Simulation summary

YBiO2Br2 (P4mm, No. 99) / r2SCAN meta-GGA / formation enthalpy -2.23 eV/atom
ScCuAl intermetallic (P-62m, No. 189) / r2SCAN meta-GGA / formation enthalpy -0.49 eV/atom
copper iron sulfide (CuFeS2) (I-42d, No. 122) / r²SCAN+rVV10 / formation enthalpy -0.53 eV/atom [measured: formation enthalpy -190.4 kJ/mol (tetragonal, 298 K)]
strontium indium iodide (SrIn4I6) (P4/mnc, No. 128) / r²SCAN+rVV10 / formation enthalpy -0.86 eV/atom
silver mercury gallium oxide (Ag3Hg2GaO2) (P-3m1, No. 164) / r2SCAN meta-GGA / formation enthalpy -0.67 eV/atom
potassium vanadium molybdenum oxide (KVMoO6) (Cm, No. 8) / r2SCAN meta-GGA / formation enthalpy -2.33 eV/atom
InI2Br (I4/mmm) / r²SCAN+rVV10 / formation enthalpy -0.59 eV/atom
KMn2SbSe (Cmcm, No. 63) / r²SCAN+rVV10 / formation enthalpy -0.77 eV/atom
Hf3Mo3Ge2As (P-6, No. 174) / r2SCAN meta-GGA / formation enthalpy -0.58 eV/atom
rubidium beryllium fluoride (RbBe2F5) (C2, No. 5) / r2SCAN meta-GGA / formation enthalpy -3.42 eV/atom
KY(CO3)F2 (Pm, No. 6) / BEEF-vdW / formation enthalpy -2.77 eV/atom
neodymium platinum oxide (NdPt2O4) (I4_1/a, No. 88) / r²SCAN+rVV10 / formation enthalpy -1.81 eV/atom
RbHTeO3 (P1) / PBE0 / formation enthalpy -1.24 eV/atom
zirconium titanium antimonide (Zr3TiSb2) (P-4m2, No. 115) / r2SCAN meta-GGA / formation enthalpy -0.73 eV/atom
Cs4Au2BiP (Amm2) / r²SCAN+rVV10 / formation enthalpy -0.56 eV/atom
L12 CuAu3 / r2SCAN meta-GGA / formation enthalpy -0.02 eV/atom [measured: CuAu3 (phase not stated): formation enthalpy -16.1 kJ/mol (298 K)]
BaHg2 intermetallic (Imma, No. 74) / r²SCAN+rVV10 / formation enthalpy -0.60 eV/atom
vacancy-ordered double perovskite K2HfCl6 / r²SCAN+rVV10 / formation enthalpy -2.31 eV/atom [measured: formation enthalpy -1957 kJ/mol (298 K)]
CaTl2 (P63/mmc) / r2SCAN meta-GGA / formation enthalpy -0.37 eV/atom
BaCdPb (P63/mmc) / r²SCAN+rVV10 / formation enthalpy -0.59 eV/atom
NaBF4 (I4_1/a, No. 88) / HSE06 hybrid DFT / formation enthalpy -3.08 eV/atom [measured: NaBF4 (Cmcm): formation enthalpy -1845 kJ/mol (298 K, Kubaschewski's thermochemical tables)]
thallium zinc fluoride (Tl2ZnF4) (I4/mmm, No. 139) / HSE06 hybrid DFT / formation enthalpy -2.09 eV/atom
calcium yttrium silver sulfide (CaYAgS3) (P-3m1, No. 164) / r2SCAN meta-GGA / formation enthalpy -1.77 eV/atom
sodium zinc gallium hydride (Na2ZnGaH2) (R3m, No. 160) / r2SCAN meta-GGA / formation enthalpy -0.15 eV/atom